Computed values

According to DFT-r2SCAN, BaAg(CO₃)₂ (C2/c) has a slope of E_g versus pressure of 0.9 meV/GPa, a calculated band-gap deformation potential dE_g/d ln V of -0.05 eV, a calculated direct-gap volume deformation potential a_V of -0.25 eV, a slope of ln(magnetic moment) vs. ln(volume) of -0.05 and a bulk modulus of 51.4 GPa. According to r2SCAN+U, La₂CuCoO₆ (R3̄) has a slope of E_g versus pressure of 1.6 meV/GPa, a calculated band-gap deformation potential dE_g/d ln V of -0.28 eV, a calculated direct-gap volume deformation potential a_V of -1.10 eV, a slope of ln(magnetic moment) vs. ln(volume) of 0.19 and a bulk modulus of 179 GPa. At the DFT-r2SCAN level, Ba₂Sc₂O₅ (Ima2) shows a slope of E_g versus pressure of -8.3 meV/GPa, a calculated band-gap deformation potential dE_g/d ln V of 0.89 eV, a calculated direct-gap volume deformation potential a_V of 0.89 eV and a bulk modulus of 108 GPa. According to DFT-r2SCAN, Ba₂TiNbS₆ (R3̄m) has a slope of E_g versus pressure of -29.8 meV/GPa, a calculated band-gap deformation potential dE_g/d ln V of 1.78 eV, a calculated direct-gap volume deformation potential a_V of 1.12 eV and a bulk modulus of 59.8 GPa. At the DFT-r2SCAN level, Hf₂ON₂ (P1) shows a slope of E_g versus pressure of -5.5 meV/GPa, a calculated band-gap deformation potential dE_g/d ln V of 1.23 eV, a calculated direct-gap volume deformation potential a_V of 0.72 eV and a bulk modulus of 225 GPa. According to DFT-r2SCAN, Na₂Zn₂Si₂O₇ (Ama2) has a slope of E_g versus pressure of 36.2 meV/GPa, a calculated band-gap deformation potential dE_g/d ln V of -2.48 eV, a calculated direct-gap volume deformation potential a_V of -2.61 eV and a bulk modulus of 68.7 GPa. At the DFT-r2SCAN level, LaZrSbO6 (P-31c) shows a slope of E_g versus pressure of 32.3 meV/GPa, a calculated band-gap deformation potential dE_g/d ln V of -4.19 eV, a calculated direct-gap volume deformation potential a_V of -3.77 eV and a bulk modulus of 130 GPa. At the r2SCAN+rVV10 level, BaSr2Al2As4 (C2/m) shows a slope of E_g versus pressure of -147 meV/GPa, a calculated band-gap deformation potential dE_g/d ln V of 4.17 eV, a calculated direct-gap volume deformation potential a_V of 3.70 eV and a bulk modulus of 28.4 GPa. At the r2SCAN+rVV10 level, CuAl₅Te₈ (P4̄2m) shows a slope of E_g versus pressure of -42.3 meV/GPa, a calculated band-gap deformation potential dE_g/d ln V of 1.63 eV and a bulk modulus of 38.6 GPa. According to r2SCAN+rVV10, C₃HO₆Tb (Pnma) (remark: 4f levels left out) has a slope of E_g versus pressure of -25.7 meV/GPa, a calculated band-gap deformation potential dE_g/d ln V of 2.20 eV, a calculated direct-gap volume deformation potential a_V of 2.06 eV and a bulk modulus of 85.6 GPa. At the DFT-r2SCAN level, BaMgO₂ (P3₁21) shows a slope of E_g versus pressure of 45.1 meV/GPa, a calculated band-gap deformation potential dE_g/d ln V of -3.90 eV, a calculated direct-gap volume deformation potential a_V of -4.40 eV and a bulk modulus of 86.4 GPa. At the DFT-r2SCAN level, Mg₂ZnN₂ (I4/mmm) shows a slope of E_g versus pressure of -23.9 meV/GPa, a calculated band-gap deformation potential dE_g/d ln V of 2.82 eV, a calculated direct-gap volume deformation potential a_V of 2.51 eV and a bulk modulus of 118 GPa. At the r2SCAN+rVV10 level, MnSeS (R3m) shows a slope of E_g versus pressure of -63.5 meV/GPa, a calculated band-gap deformation potential dE_g/d ln V of 1.91 eV, a calculated direct-gap volume deformation potential a_V of 1.04 eV, a slope of ln(magnetic moment) vs. ln(volume) of 0.27 and a bulk modulus of 30.0 GPa. At the r2SCAN+U level, Ba₃MnTi₂O₈ (P3̄m1) shows a slope of E_g versus pressure of -44.5 meV/GPa, a calculated band-gap deformation potential dE_g/d ln V of 3.80 eV, a calculated direct-gap volume deformation potential a_V of 2.46 eV, a slope of ln(magnetic moment) vs. ln(volume) of 0.00 and a bulk modulus of 85.4 GPa. At the r2SCAN+U level, Ti₂VO₂(PO₄)₂ (P2₁/c) shows a slope of E_g versus pressure of -11.9 meV/GPa, a calculated band-gap deformation potential dE_g/d ln V of 1.23 eV, a calculated direct-gap volume deformation potential a_V of 1.23 eV, a slope of ln(magnetic moment) vs. ln(volume) of 0.23 and a bulk modulus of 103 GPa. According to DFT-r2SCAN, Ba2RuOF6 (Cc) has a slope of E_g versus pressure of 13.2 meV/GPa, a calculated band-gap deformation potential dE_g/d ln V of -0.81 eV, a calculated direct-gap volume deformation potential a_V of -0.77 eV and a bulk modulus of 61.4 GPa. According to DFT-r2SCAN, Sr₃GeN₃ (R3̄) has a slope of E_g versus pressure of -12.9 meV/GPa, a calculated band-gap deformation potential dE_g/d ln V of 0.90 eV, a calculated direct-gap volume deformation potential a_V of -0.47 eV and a bulk modulus of 69.5 GPa. According to r2SCAN+U, MnScInF₆ (P312) has a slope of E_g versus pressure of -179 meV/GPa, a calculated band-gap deformation potential dE_g/d ln V of 4.71 eV, a slope of ln(magnetic moment) vs. ln(volume) of 0.00 and a bulk modulus of 26.3 GPa. According to r2SCAN+rVV10, P3N3Cl3F3 (Cmc21) has a slope of E_g versus pressure of 82.7 meV/GPa, a calculated band-gap deformation potential dE_g/d ln V of -0.94 eV, a calculated direct-gap volume deformation potential a_V of -1.23 eV and a bulk modulus of 11.4 GPa. At the DFT-r2SCAN level, Na₁₇Al₅O₁₆ (Cm) shows a slope of E_g versus pressure of 51.0 meV/GPa, a calculated band-gap deformation potential dE_g/d ln V of -3.39 eV, a calculated direct-gap volume deformation potential a_V of -3.45 eV and a bulk modulus of 66.4 GPa. At the DFT-r2SCAN level, Ba₂Cu(PO₄)₂ (C2/m) shows a slope of E_g versus pressure of 12.8 meV/GPa, a calculated band-gap deformation potential dE_g/d ln V of -0.84 eV, a calculated direct-gap volume deformation potential a_V of -0.90 eV, a slope of ln(magnetic moment) vs. ln(volume) of 0.05 and a bulk modulus of 65.7 GPa. According to r2SCAN+rVV10, C₂₆H₃₄Ag₂N₁₀O₆ (P1̄) has a slope of E_g versus pressure of -49.1 meV/GPa, a calculated band-gap deformation potential dE_g/d ln V of 0.69 eV, a calculated direct-gap volume deformation potential a_V of 0.58 eV and a bulk modulus of 14.1 GPa. At the DFT-r2SCAN level, BiZnInS4 (Imma) shows a slope of E_g versus pressure of 18.3 meV/GPa, a calculated band-gap deformation potential dE_g/d ln V of -1.29 eV, a calculated direct-gap volume deformation potential a_V of -3.30 eV and a bulk modulus of 70.3 GPa. At the DFT-r2SCAN level, Ba₃Cu₂Fe₂O₅Se₂ (I4/mmm) shows a slope of E_g versus pressure of 43.3 meV/GPa, a calculated band-gap deformation potential dE_g/d ln V of -3.89 eV, a calculated direct-gap volume deformation potential a_V of -4.08 eV, a slope of ln(magnetic moment) vs. ln(volume) of 0.10 and a bulk modulus of 90.0 GPa. At the r2SCAN+rVV10 level, MgZn₃Te₄ (I4̄2m) shows a slope of E_g versus pressure of 87.0 meV/GPa, a calculated band-gap deformation potential dE_g/d ln V of -4.20 eV, a calculated direct-gap volume deformation potential a_V of -4.20 eV and a bulk modulus of 48.3 GPa. At the DFT-r2SCAN level, MgSn(PO4)2 (C2/m) shows a slope of E_g versus pressure of 21.1 meV/GPa, a calculated band-gap deformation potential dE_g/d ln V of -1.66 eV, a calculated direct-gap volume deformation potential a_V of -1.53 eV and a bulk modulus of 78.8 GPa. At the r2SCAN+rVV10 level, Ba₃SnS₅ (I4/mcm) shows a slope of E_g versus pressure of -4.0 meV/GPa, a calculated band-gap deformation potential dE_g/d ln V of 0.16 eV, a calculated direct-gap volume deformation potential a_V of 0.16 eV and a bulk modulus of 40.8 GPa. Experiment gives SrSO4 (Pnma) a bulk modulus of 61 GPa (synchrotron powder XRD in a diamond anvil cell). According to DFT-r2SCAN, SrSO₄ (I4₁/a) has a slope of E_g versus pressure of 93.6 meV/GPa, a calculated band-gap deformation potential dE_g/d ln V of -7.59 eV, a calculated direct-gap volume deformation potential a_V of -7.87 eV and a bulk modulus of 81.1 GPa. At the r2SCAN+U level, NH₄NiGa₂(PO₄)₃·2H₂O (C2/c) shows a slope of E_g versus pressure of 39.8 meV/GPa, a calculated band-gap deformation potential dE_g/d ln V of -3.11 eV, a slope of ln(magnetic moment) vs. ln(volume) of -0.02 and a bulk modulus of 78.1 GPa. As measured, BeS (F-43m) has a bulk modulus of 105 GPa. According to DFT-r2SCAN, wurtzite BeS (P6₃mc) has a slope of E_g versus pressure of -38.0 meV/GPa, a calculated band-gap deformation potential dE_g/d ln V of 3.69 eV, a calculated direct-gap volume deformation potential a_V of -0.26 eV and a bulk modulus of 97.1 GPa. At the DFT-r2SCAN level, Ca2ZnO3 (Cmc21) shows a slope of E_g versus pressure of 17.5 meV/GPa, a calculated band-gap deformation potential dE_g/d ln V of -1.74 eV, a calculated direct-gap volume deformation potential a_V of -4.44 eV and a bulk modulus of 99.6 GPa. At the r2SCAN+U level, BiMnO(PO₄) (P2₁/c) shows a slope of E_g versus pressure of -19.3 meV/GPa, a calculated band-gap deformation potential dE_g/d ln V of 1.51 eV, a slope of ln(magnetic moment) vs. ln(volume) of 0.01 and a bulk modulus of 78.4 GPa.